Calculated properties

* B1 AgF: DFT-LDA (remark: doubtful) DOS within ~0.2 eV of EF 0.237 states/eV per atom
* CsCl-type InRh: DFT (PBEsol) DOS within ~0.2 eV of EF 0.552 states/eV per atom, ⟨vF⟩ 3.834 10⁵ m/s
* ordered NiP0.5As0.5 [P-6m2], biaxial ε∥ = +3%, (0001) plane: DFT (PBEsol) DOS within ~0.2 eV of EF 0.588 states/eV per atom, E_strain 19.25 meV/atom, ⟨σ∥⟩ (tension positive) 7.674 GPa
* NiCoIrNb [Pmmm]: DFT-LDA DOS within ~0.2 eV of EF 0.791 states/eV per atom, ⟨vF⟩ 2.634 10⁵ m/s, spin polarization near the Fermi level -20.46 %, largest local magnetic moment (spin contribution) 0.294 μB
* HfSSe [R3m], on the lattice of MoSSe: rev-vdW-DF2 DOS within ~0.2 eV of EF 0.530 states/eV per atom, ⟨vF⟩ 2.858 10⁵ m/s
* NbTiSr2O6 [P4/mmm], biaxial ε∥ = -2%, (001) plane: DFT (PBE) DOS within ~0.2 eV of EF 0.194 states/eV per atom, E_strain 13.14 meV/atom, ⟨σ∥⟩ (tension positive) -8.441 GPa
* NbCrS4 [P-6m2], +2.4% biaxial strain in (0001), no Poisson relaxation: rVV10 (remark: doubtful) DOS within ~0.2 eV of EF 0.622 states/eV per atom, E_strain 14.57 meV/atom, ⟨σ∥⟩ (tension positive) 4.968 GPa
* Mn3CuAu2Sn2 [Amm2], +2% uniaxial strain along [100], other dimensions held: DFT (PBE) DOS within ~0.2 eV of EF 0.779 states/eV per atom, spin polarization near the Fermi level -45.71 %, largest local magnetic moment (spin contribution) 3.454 μB, E_strain 2.668 meV/atom, uniaxial stress (tension positive) 2.272 GPa
* Pd2GeSi [Pmc21], +1.8% shear strain between [001] and [100]: DFT (PBEsol) DOS within ~0.2 eV of EF 0.283 states/eV per atom, E_strain 1.300 meV/atom, stress in shear 1.519 GPa
* ordered NbAs0.5P0.5 [Imm2], uniaxial [100] strain of +0.5%: DFT (PBE) (remark: doubtful) DOS within ~0.2 eV of EF 0.182 states/eV per atom
* HFeSe2 [Pnnm], +2% biaxial strain in the (001) plane, other dimensions held: DFT (PBE) (remark: doubtful) DOS within ~0.2 eV of EF 0.547 states/eV per atom, spin polarization near the Fermi level -24.12 %
* MoZrN2 [P-3m1]: optB86b-vdW DOS within ~0.2 eV of EF 0.325 states/eV per atom
* YLa [P-6m2]: DFT-LDA DOS within ~0.2 eV of EF 1.688 states/eV per atom, ⟨vF⟩ 2.981 10⁵ m/s
* Ga4NPAs2 [R3m]: PBE+D3 DOS within ~0.2 eV of EF 0.065 states/eV per atom
* Zn2HgPSb [P4mm], at the lattice parameters of HgZn2PAs: DFT (PBE) (remark: doubtful) DOS within ~0.2 eV of EF 0.368 states/eV per atom
* Co3FeY2B4 [C222], uniaxial [001] strain of +2.4%: revPBE DOS within ~0.2 eV of EF 0.397 states/eV per atom
* CoAl3 [Imm2]: WC DOS within ~0.2 eV of EF 0.345 states/eV per atom, ⟨vF⟩ 4.511 10⁵ m/s
* CuCdO2 [Pmc21]: DFT (PBE) (remark: doubtful) DOS within ~0.2 eV of EF 0.013 states/eV per atom
* Zn2Hf [Fd-3m], at the lattice parameters of HfW2: r2SCAN meta-GGA DOS within ~0.2 eV of EF 1.080 states/eV per atom
* RhPt3 [Cmmm]: DFT-LDA DOS within ~0.2 eV of EF 1.811 states/eV per atom
* HfMoC2 [P-3m1], at the lattice parameters of MoCrC2: DFT (PBEsol) DOS within ~0.2 eV of EF 0.622 states/eV per atom, ⟨vF⟩ 3.489 10⁵ m/s
* In2SSeTe [R3m], at the lattice parameters of Sb2SSeTe: DFT-LDA DOS within ~0.2 eV of EF 0.234 states/eV per atom
* CdB2CGe [Ima2], P = 9 GPa: TPSS DOS within ~0.2 eV of EF 0.213 states/eV per atom
* Al2CuPt [P2/m]: r2SCAN meta-GGA DOS within ~0.2 eV of EF 0.297 states/eV per atom, ⟨vF⟩ 7.992 10⁵ m/s
* ReWO6 [P4/mmm], shear strain of +2.4% between the [001] and [100] directions: DFT (PBE) DOS within ~0.2 eV of EF 0.172 states/eV per atom, E_strain 1.650 meV/atom, stress in shear 1.589 GPa
* rock-salt HfN [Fm-3m]: PW91 DOS within ~0.2 eV of EF 0.311 states/eV per atom, ⟨vF⟩ 10.71 10⁵ m/s, Voigt–Reuss–Hill shear modulus 155.1 GPa, aggregate Young's modulus Y (VRH) 391.1 GPa, C11 588.9 GPa, C12 114.4 GPa; vs measured: shear modulus 202 GPa (cubic), Young's modulus 420 GPa (ceramic, 298 K, 5% porosity), C11 679 GPa (295 K, neutron scattering), C12 119 GPa (295 K, neutron scattering)
* ReMoS2Se2 [Cm], biaxial ε∥ = +0.8%, (100) plane: DFT (PBE) DOS within ~0.2 eV of EF 0.442 states/eV per atom
* Fe2Pt3CoNi2 [Pmm2]: SCAN DOS within ~0.2 eV of EF 0.407 states/eV per atom, spin polarization near the Fermi level -25.05 %, largest local magnetic moment (spin contribution) 3.349 μB
* IrRuSi4 [R-3m], at the lattice parameters of RuCoSi4: DFT (PBE) DOS within ~0.2 eV of EF 0.395 states/eV per atom
* B2 NiMn: DFT-LDA DOS within ~0.2 eV of EF 0.950 states/eV per atom, ⟨vF⟩ 3.072 10⁵ m/s, spin polarization near the Fermi level -45.58 %, largest local magnetic moment (spin contribution) 3.148 μB
* Cu3Co3Sb2 [P-4m2]: BLYP DOS within ~0.2 eV of EF 0.922 states/eV per atom, spin polarization near the Fermi level -40.73 %, largest local magnetic moment (spin contribution) 0.978 μB
* TiY3N4 [Pm-3m]: DFT (PBE) DOS within ~0.2 eV of EF 0.218 states/eV per atom